Simulation summary

Measurements on HgTe (zinc blende, F-43m) find a highest zone-centre phonon of 116 cm⁻¹ (film, 1.5 K, resonant Raman scattering). We ran DFT (PBEsol) on zinc blende mercury telluride (-1.5% isotropic strain within the (001) plane) (remark: without LO-TO splitting) and found that its ω_max(Γ) is 116 cm-1.
We ran r2SCAN meta-GGA on Cu4Mo in R-3m (remark: without LO-TO splitting) and found that its ω_max(Γ) is 247 cm-1.
When Rb2SnCd2Te4 in C2/m is calculated with PET-OMAD-S (machine-learned potential) (remark: without LO-TO splitting), the ω_max(Γ) is 162 cm-1.
We ran DFT (PBEsol) on As3Ga5InSb3 in P3m1 (+2.4% (0001) biaxial strain, out-of-plane dimension fixed) (remark: without LO-TO splitting) and found that its ω_max(Γ) is 242 cm-1.
We ran r2SCAN meta-GGA on AlGaO3 in R-3 (remark: without LO-TO splitting) and found that its ω_max(Γ) is 732 cm-1.
We ran r2SCAN meta-GGA on Ce2N2Se in P-3m1 (-3% isotropic strain within the (0001) plane) (remark: without LO-TO splitting) and found that its ω_max(Γ) is 453 cm-1.
When ClF2K in R-3m is calculated with r2SCAN meta-GGA (remark: without LO-TO splitting), the ω_max(Γ) is 462 cm-1.
We ran HSE06 hybrid DFT on CaP2Ru2 in I4/mmm (remark: without LO-TO splitting) and found that its ω_max(Γ) is 393 cm-1.
We ran MACE-MPA-0 (machine-learned potential) on CrHf2N in P6_3/mmc (remark: not the ground state; without LO-TO splitting) and found that its ω_max(Γ) is 391 cm-1.
When unstrained PbS (Fm-3m) is measured, the highest zone-centre phonon is 65.04 cm⁻¹ (300 K, zone-centre TO phonon). When galena (lead(II) sulfide) in Fm-3m (+0.5% uniaxial deformation along [110]) is calculated with HSE06 hybrid DFT (remark: without LO-TO splitting), the ω_max(Γ) is 38 cm-1.
When As2BaP in C2/m is calculated with r2SCAN meta-GGA (remark: without LO-TO splitting), the ω_max(Γ) is 421 cm-1.
We ran HSE06 hybrid DFT on TiPd5Sb in P4/mmm (remark: without LO-TO splitting) and found that its ω_max(Γ) is 229 cm-1.
When Au4V in I4/m is calculated with DFT (PBEsol) (remark: not the ground state; without LO-TO splitting), the ω_max(Γ) is 194 cm-1.
When AlNb6Re in Pm-3 is calculated with PET-MAD-S 1.6 (machine-learned potential) (remark: without LO-TO splitting), the ω_max(Γ) is 274 cm-1.
We ran PET-OMat-S (machine-learned potential) on Ir5RhSi4 in C2/m (+3.6% (001) biaxial strain, out-of-plane dimension fixed) (remark: without LO-TO splitting) and found that its ω_max(Γ) is 417 cm-1.
We ran HSE06 hybrid DFT on Pt2AuCu in P4/mmm (remark: without LO-TO splitting) and found that its ω_max(Γ) is 185 cm-1.
We ran HSE06 hybrid DFT on AlV5 in Cmmm (remark: without LO-TO splitting) and found that its ω_max(Γ) is 390 cm-1.
We ran r2SCAN+D3(BJ) on ordered BiSbS0.5Se0.5Te2 in Cm (remark: without LO-TO splitting) and found that its ω_max(Γ) is 220 cm-1.
We ran r2SCAN meta-GGA on AsCsK2O4 in I-42m (at a pressure of 10 GPa) (remark: without LO-TO splitting) and found that its ω_max(Γ) is 842 cm-1.
We ran r2SCAN meta-GGA on BaMnP2Rh in I-4m2 (remark: without LO-TO splitting) and found that its ω_max(Γ) is 397 cm-1.
When AlIrMnTa in F-43m (-0.75% uniaxial deformation along [111]) is calculated with MACE-MPA-0 (machine-learned potential) (remark: without LO-TO splitting), the ω_max(Γ) is 305 cm-1.
When Se6Ti2Zr in P-3m1 (-3.6% uniaxial deformation along [1-100]) is calculated with r2SCAN+D3(BJ) (remark: without LO-TO splitting), the ω_max(Γ) is 310 cm-1.
We ran r2SCAN meta-GGA on KLi5Bi2 in P3m1 (remark: without LO-TO splitting) and found that its ω_max(Γ) is 422 cm-1.
When Al4NP3 in Amm2 (at a pressure of 12 GPa) is calculated with DFT (PBEsol) (remark: without LO-TO splitting), the ω_max(Γ) is 638 cm-1.